DFT results

When ZnS (P63mc) is measured, the band gap is 3.83 eV (8H). At the TASK level, 8H-ZnS (P63mc) shows a calculated largest eigenvalue gap in the neighborhood of the Fermi level of 3.750 eV and a calculated HOMO-LUMO gap of 3.750 eV.
At the rSCAN level, a substitutional Te impurity at the P site (Te_P) in Al4PAs3 (#38) (1 in every 4 substituted) shows a calculated largest eigenvalue gap in the neighborhood of the Fermi level of 1.730 eV and a calculated HOMO-LUMO gap of 0.000 eV.
According to HSE06, a substitutional Lu impurity at the Mg site (Lu_Mg) in layered hexagonal MgMoN2 (1 in every 8 substituted) has a calculated largest eigenvalue gap in the neighborhood of the Fermi level of 0.863 eV and a calculated HOMO-LUMO gap of 0.000 eV.
According to r2SCAN, a substitutional vanadium impurity at the Sn site in Cd2SnSe4 (#82) (1 in every 5 substituted) has a calculated largest eigenvalue gap in the neighborhood of the Fermi level of 0.581 eV and a calculated HOMO-LUMO gap of 0.465 eV.
At the PBEsol0 level, Ba2HgO2Br2 (#12) shows a calculated largest eigenvalue gap in the neighborhood of the Fermi level of 5.682 eV and a calculated HOMO-LUMO gap of 5.682 eV.
According to HISS, F substituting for S (next to 3 Cr) in SrCuCrS3 (P21/m) (16.7% F) has a calculated largest eigenvalue gap in the neighborhood of the Fermi level of 1.463 eV, a calculated HOMO-LUMO gap of 1.463 eV, a total magnetic moment per cell of 7 μ_B and a maximum site-projected spin moment of 3.530 μ_B.
At the r²SCAN+D3(BJ) level, BaSc2HfO6 (#26) shows a calculated largest eigenvalue gap in the neighborhood of the Fermi level of 4.090 eV and a calculated HOMO-LUMO gap of 4.090 eV.
According to GW (G₀W₀@r²SCAN), KNbO3 (#99) has a calculated largest eigenvalue gap in the neighborhood of the Fermi level of 2.808 eV and a calculated HOMO-LUMO gap of 2.808 eV.
Experiment gives undoped Cu3V2O8 (P-1) a band gap of 2.18 eV (powder, diffuse reflectance). According to SCAN+rVV10, a substitutional Te impurity at the vanadium site (Te_V) in α-Cu3V2O8 (1 in every 4 substituted) has a calculated largest eigenvalue gap in the neighborhood of the Fermi level of 0.727 eV and a calculated HOMO-LUMO gap of 0.047 eV.
According to HSE06, Ca3Mn6S2I16 (#1) (long dopant–dopant distance) has a calculated largest eigenvalue gap in the neighborhood of the Fermi level of 1.999 eV, a total magnetic moment per cell of 28 μ_B and a maximum site-projected spin moment of 4.545 μ_B.
According to HSE06, Ga3AlAs2Sb2 (C2) has a calculated largest eigenvalue gap in the neighborhood of the Fermi level of 0.770 eV and a calculated HOMO-LUMO gap of 0.770 eV.
According to SG4, Na2SnF6 (#162) has a calculated largest eigenvalue gap in the neighborhood of the Fermi level of 5.391 eV and a calculated HOMO-LUMO gap of 5.391 eV.
At the LDA level, RhBiSe (#198) shows a calculated largest eigenvalue gap in the neighborhood of the Fermi level of 0.242 eV and a calculated HOMO-LUMO gap of 0.242 eV.
At the sX-LDA level, Cd6HgTe7 (R3m) shows a calculated largest eigenvalue gap in the neighborhood of the Fermi level of 0.818 eV and a calculated HOMO-LUMO gap of 0.818 eV.
According to MS1, Te substituting for P (site 1 of 2) in SrP (P-62m) (1 in 18) (remark: doubtful: a missing or small moment may come from starting with too little spin, or none) has a calculated largest eigenvalue gap in the neighborhood of the Fermi level of 0.616 eV and a calculated HOMO-LUMO gap of 0.000 eV.
According to LDA, CaHfN2 (#166) has a calculated largest eigenvalue gap in the neighborhood of the Fermi level of 0.370 eV and a calculated HOMO-LUMO gap of 0.370 eV.
At the HSE06 level, a substitutional Ga impurity at the Si site (Ga_Si) (site 5 of 5) in SnSi4 (#119) (1 in every 40 substituted) shows a calculated largest eigenvalue gap in the neighborhood of the Fermi level of 0.668 eV and a calculated HOMO-LUMO gap of 0.000 eV.
According to HSE12s, a neutral As self-interstitial (As_i) in In2AlPAs2 (#1) (calculated in a cell of 24 atoms) has a calculated largest eigenvalue gap in the neighborhood of the Fermi level of 0.462 eV and a calculated HOMO-LUMO gap of 0.000 eV.
According to HISS, a neutral Pb interstitial in Pb7S3Se4 (Cm) (42-atom cell) has a calculated largest eigenvalue gap in the neighborhood of the Fermi level of 0.403 eV and a calculated HOMO-LUMO gap of 0.206 eV.
At the DD-r²SCANH level, ScAlN2 (Pm) shows a calculated largest eigenvalue gap in the neighborhood of the Fermi level of 4.975 eV and a calculated HOMO-LUMO gap of 4.975 eV.
At the HSE06 level, a nanosheet of PtPd2Te3Se3 shows a calculated largest eigenvalue gap in the neighborhood of the Fermi level of 1.013 eV and a calculated HOMO-LUMO gap of 1.013 eV.
According to r2SCAN, As substituting for Te in stannite Cu2CdSiTe4 (I-42m) (1 in 16) has a calculated largest eigenvalue gap in the neighborhood of the Fermi level of 0.706 eV and a calculated HOMO-LUMO gap of 0.000 eV.
At the PBEsol level, PbCdOCl2 (#14) shows a calculated largest eigenvalue gap in the neighborhood of the Fermi level of 3.242 eV and a calculated HOMO-LUMO gap of 3.242 eV.
At the DD-r²SCANH level, CsSnGaF6 (#1) shows a calculated largest eigenvalue gap in the neighborhood of the Fermi level of 7.791 eV and a calculated HOMO-LUMO gap of 7.791 eV.